| crystal | symmetry | system | experimental value | functional | cell volume per atom [Å3/atom] |
|---|---|---|---|---|---|
| CuI | P4/nmm | -2% uniaxial strain along [110] | unstrained CuI (F-43m): volume 27.74 Å³/atom (diffraction) | PET-OMAD-S+D3(BJ) (machine-learned potential) | 23.1 |
| Bi2GaIn | P4/mmm | - | - | LDA | 26.1 |
| IrRuNb2O8 | Cmmm | uniaxial strain ε = +3% along [010] | - | SevenNet-0 (machine-learned potential) | 11.8 |
| Sc2O3 | R-3c | - | Sc2O3 (Ia-3): volume 11.96 Å³/atom (diffraction) | rigid-ion Morse (force field) | 11.7 |
| ZrNb3C4 | R-3m | -1.5% biaxial strain in the (0001) plane | - | PET-OMAD-S (machine-learned potential) | 11.2 |
| Hf2GeSiO8 | I-4 | uniaxial strain ε = -3% along [100] | - | PBEsol | 9.9 |
| SnSiGe2 | P-4m2 | - | - | PET-OMat-S (machine-learned potential) | 25.7 |
| Dy5Co2In4 | Pbam | - | - | PBE | 23.3 |
| SnGeSi6 | P-42m | - | - | GFN1-xTB (tight binding) | 23.3 |
| Zn7S5Se2 | R3m | - | - | PET-OMat-S+D3(BJ) (machine-learned potential) | 20.3 |
| Ni5Tm2B4 | Fmmm | - | - | PBE | 11.4 |
| LaLiGeP2 | Pmmm | - | - | PET-OMAD-S (machine-learned potential) | 18.7 |
| AuInAsCl | Pmn21 | - | - | PBE+D3(BJ) | 23.1 |
| Zn2NiLa | Cmmm | - | - | MACE-MPA-0 (machine-learned potential) | 20.0 |
| WHfC2 | P4/mmm | - | - | r²SCAN | 11.2 |
| Zn3MgS2Se2 | P3m1 | uniaxial strain ε = -2.25% along [0001] | - | MACE-MPA-0 (machine-learned potential) | 22.6 |